Simulation summary

At the optB88-vdW level, cubic Ni4RhTi in F-43m shows a formation energy of -0.29 eV per atom.

At the WC level, hexagonal In4NiCuAg2 in P-6m2 (2/2 superlattice) shows a density of states within about 0.4 eV of the Fermi level of 0.414 states/eV per atom.

According to SevenNet-l3i5 (machine-learned potential), rhombohedral GeHfO3 in R3m has a formation energy of -2.49 eV per atom.

According to r²SCAN, Ti3TlN in Pm-3m has a formation energy of -0.87 eV per atom.

According to LDA, RbBaP in F-43m has a theoretical band gap of 0.77 eV.

At the PBEsol+D3 level, monoclinic BiSr4SbBr2 in P2/m (1/1 superlattice) shows a formation energy of -1.64 eV per atom.

At the BEEF-vdW level, TaPt2Ni in I4/mmm shows a volume of 14.9 Å³ per atom.

According to MACE-MPA-0 (machine-learned potential), cubic Cu3AsSe4 in P-43m has a shear modulus (Hill average) of 12.59 GPa, a Young's modulus (Hill average) of 34.99 GPa, an elastic constant C11 of 65.98 GPa, an elastic constant C12 of 46.24 GPa, an elastic constant C44 of 14.82 GPa and a highest zone-centre vibration of the computed cell of 191.9 cm⁻¹. When Cu3AsSe4 (I-42m) is measured, the shear modulus is 25.2 GPa (298 K, ultrasound) and the Young's modulus is 70 GPa (298 K).

According to r²SCAN, ZrNb2Cd in P42/mmc has a volume of 19.5 Å³ per atom.

According to vdW-DF3-opt1, tetragonal In6AuAgLa2 in P4mm (2/2 superlattice) (remark: doubtful: differences from other cells or methods may come from unequal k-meshes, smearings or other settings) has a density of states within about 0.4 eV of the Fermi level of 0.353 states/eV per atom.

At the GGA-PBEsol level, tetragonal NiCoPt4 in P4/mmm (1/1 superlattice) shows a density of states within about 0.4 eV of the Fermi level of 1.268 states/eV per atom, a spin polarisation near the Fermi level of -34.25 %, a largest spin moment on one atom of 1.954 μB, an orbital moment of the most magnetic element of 0.056 μB, a shear modulus (Hill average) of 108.9 GPa and a Young's modulus (Hill average) of 287.3 GPa.

According to HSE, tetragonal CaSrNa2Sb2 in P-4m2 (2/2 superlattice) (remark: doubtful) has a mean electron effective mass of 0.53 electron masses.

At the PBEsol+SOC level, tetragonal GaAlCo4Fe2 in P4/mmm (1/1 superlattice) shows a density of states within about 0.4 eV of the Fermi level of 0.509 states/eV per atom, a largest spin moment on one atom of 2.744 μB and a largest orbital moment on one atom, in size of 0.052 μB.

According to SCAN, trigonal MnCuNaTeSe in P3m1 (1/1 superlattice) has a theoretical band gap of 0.20 eV.

At the MACE-MPA-0 (machine-learned potential) level, monoclinic In2AuAg in P2_1/c (2/2 superlattice) shows a formation energy of -0.12 eV per atom.

At the PBEsol+SOC level, tetragonal AlZnY2 in P4/mmm shows a density of states within about 0.4 eV of the Fermi level of 0.646 states/eV per atom.

At the SevenNet-l3i5 (machine-learned potential) level, monoclinic Zn2YLaAs2O2 in P2_1/m (2/2 superlattice) shows a volume of 18.6 Å³ per atom.

According to r²SCAN, MnCo3 in P4/mmm has a density of states within about 0.4 eV of the Fermi level of 0.739 states/eV per atom, a spin polarisation near the Fermi level of -62.20 % and a largest spin moment on one atom of 3.303 μB. Experiment gives Co0.75Mn0.25 (alloy, Fm-3m) an ordered moment of 0.6 μB (for Co, average moment).

At the r²SCAN level, monoclinic ordered CoSi0.5Ge0.5 in Pm (4/4 superlattice) shows a density of states within about 0.4 eV of the Fermi level of 0.540 states/eV per atom.

According to PET-OMat-S (machine-learned potential), monoclinic GaAl2WHf2 in C2/m has a volume of 17.5 Å³ per atom.

At the r²SCAN level, orthorhombic Fe3Mo in Cmcm (remark: doubtful) shows a net magnetic moment of 1.66 μB per atom.

According to MS-B86bl, cubic Co2Ta in Fd-3m has a density of states within about 0.4 eV of the Fermi level of 1.202 states/eV per atom, a spin polarisation near the Fermi level of -19.51 % and a largest spin moment on one atom of 0.420 μB.

According to r²SCAN, YGaSiGe in P4/mmm (1 + 1 superlattice) has a volume of 19.0 Å³ per atom.

At the GGA-PBEsol level, Ni2Pd2Au in Pmmm (1 + 1 superlattice) shows a density of states within about 0.4 eV of the Fermi level of 1.394 states/eV per atom, a spin polarisation near the Fermi level of -51.86 % and a largest spin moment on one atom of 0.813 μB.